With r²SCAN, we obtain for the (112) surface of SiS2 (I41/acd) a γ$_{surf}$ of 0.60 J/m^2. With r²SCAN, we obtain for a (11$\bar{2}$0)-oriented surface of BeB$_{4}$ON$_{4}$ (R3m) a γ$_{surf}$ of 2.32 J/m^2. Calculations on a (10$\bar{1}$2)-oriented surface of CrVN$_{2}$ (chromium vanadium nitride) (P6$_{3}$/mmc) with r²SCAN yield a γ$_{surf}$ of 2.59 J/m^2. With r²SCAN, we obtain for La$_{6}$Ce$_{3}$N$_{10}$ (lanthanum cerium nitride) (R$\bar{3}$m) a magnetic moment of 0.00 μB per atom. With r²SCAN+rVV10, we obtain for LiBeP (lithium beryllium phosphide) (P4/nmm) a bulk modulus B$_{0}$ of 65 GPa. Calculations on LuFeB$_{2}$ (lutetium iron boride) (Pnma) with r²SCAN yield a volume per atom of 11.1 Å3/atom. With HSEsol, we obtain for chalcopyrite MgSiP2 (I-42d) a volume per atom of 20.5 Å3/atom. Measurements on it find a volume of 20.65 Å³/atom (diffraction). Calculations on a (310)-oriented surface of intermetallic HfRe (Pm$\bar{3}$m) with r²SCAN yield a γ$_{surf}$ of 2.89 J/m^2.